Calculated properties

Y$_2$GaSi$_2$ (No. 71) was studied in DFT-PBEsol, where its calculated band gap E$_g$ equals 0.00 eV.
Within DFT-PBEsol, Sn$_\text{In}$ in InAl$_2$As$_3$ (No. 31) (substitution level 1/4) (remark: doubtful) is found to have a substitutional energy of 0.94 eV.
Within HSE06+BSE, BaAl2S4 (P4/nbm) is found to have a n at 589 nm including e–h interaction of 2.250.
Within r²SCAN+D3(BJ)+SOC, the (100) HfIr$_2$In surface (No. 139) (8.6 Å slab) (remark: doubtful: it includes the strain energy of another functional's geometry) is found to have a surface formation energy of 2.55 J m-2.
Within DFT-r2SCAN, Nb$_3$Rh$_7$ (No. 12) is found to have a calculated band gap E$_g$ of 0.00 eV.
Within r²SCAN+rVV10, neutral v$_\text{Sn}$ (next to 3 Se) in ordered Sn$_{0.375}$Ge$_{0.625}$Se$_{0.625}$Te$_{0.375}$ (No. 6) (32-atom supercell, referenced to the pure elements) (remark: doubtful: it includes the strain energy of another functional's geometry) is found to have a formation enthalpy of 2.11 eV.
Neutral v$_\text{Y}$ (site 3 of 3) in Y$_2$Se$_3$ (No. 12) (30-atom supercell) was studied in DFT (LDA), where its total spin moment m$_s$ of the cell equals 1 Bohr magnetons and its largest local magnetic moment (spin contribution) equals 0.547 Bohr magnetons.
Within r²SCAN+D3(BJ)-ATM+SOC, neutral La$_\text{Al}$ (site 2 of 5) in La$_2$AgAl$_7$ (No. 115) (40-atom supercell, referenced to the pure elements) is found to have a formation enthalpy of 2.34 eV.
Within DFT-PBEsol, the (101) MnRh$_5$In$_4$ surface (No. 123) (9.3 Å slab) is found to have a total magnetic moment per atom of 0.43 μB/atom.
the (001) MgRhIn$_2$ surface (No. 63) (4.2 Å slab) was studied in DFT (LDA) (remark: doubtful), where its DOS within ~0.2 eV of E$_F$ equals 0.908 states/eV per atom.
S substituting for P in TaP (I41md) (1 in 18) was studied in DFT-PBEsol, where its substitutional energy equals -0.17 eV.
Pd$_2$In (No. 12) was studied in r²SCAN+rVV10, where its average volume per atom equals 16.3 Å^3/atom.
Neutral W$_\text{Zr}$ in ZrW$_2$O$_8$ (No. 31) (44-atom supercell) was studied in SCAN0, where its calculated largest gap near E$_F$ equals 2.932 eV, its calculated E$_{LUMO}$ − E$_{HOMO}$ equals 2.556 eV, its total spin moment m$_s$ of the cell equals 2 Bohr magnetons and its largest local magnetic moment (spin contribution) equals 1.452 Bohr magnetons. When undoped ZrW2O8 (P213) is measured, the band gap is 4.0 eV.
Neutral H$_\text{i}$ in RbTlS (No. 160) (36-atom supercell, referenced to the pure elements) was studied in DFT-HSE06, where its formation enthalpy equals 1.32 eV.
Within HSE03+SOC, NbNi2Te2Se (P21/m) is found to have a calculated band gap E$_g$ of 0.00 eV.
Within DFT-HSE06, the (010) monoclinic Pt$_3$Si surface (11.7 Å slab) (remark: doubtful: it includes the strain energy of another functional's geometry) is found to have a surface formation energy of 1.85 J m-2.
Within DFT-r2SCAN, the (11$\bar{2}$0) KCaBr$_3$ surface (No. 148) (7.6 Å slab) is found to have an electron affinity (EA) of 2.03 eV.
Within DFT-PBEsol, CsRbH2BrCl3 (C2) is found to have an effective mass of electrons of 0.40 m0.
A neutral Ir vacancy (site 1 of 2) in La8Ir5Ni (I-4) (28-atom cell, from the pure elements) was studied in DFT-r2SCAN, where its formation enthalpy equals 1.10 eV.
the (010) ordered Mg$_{0.4}$Cd$_{0.6}$S$_{0.4}$Se$_{0.6}$ surface (No. 8) (6.3 Å slab) was studied in MS-B86bl, where its electron affinity (EA) equals 3.37 eV.
Bi$_\text{Si}$ (6-fold site) in ScIr$_6$Si$_4$ (No. 187) (substitution level 1/12) was studied in DFT-r2SCAN, where its DOS within ~0.4 eV of E$_F$ equals 0.343 states/eV per atom.
the (100) Hf$_2$TiGe$_2$ surface (No. 127) (10.3 Å slab) was studied in DFT-r2SCAN, where its surface formation energy equals 2.38 J m-2.
the (100) Ni$_3$Al$_2$ surface (No. 43) (8.4 Å slab) was studied in r²SCAN+rVV10, where its surface formation energy equals 2.33 J m-2.
Within SOGGA, neutral Zr$_\text{i}$ in Zr$_2$Cu$_2$Ga$_3$ (No. 11) (28-atom supercell) is found to have a DOS within ~0.4 eV of E$_F$ of 0.415 states/eV per atom.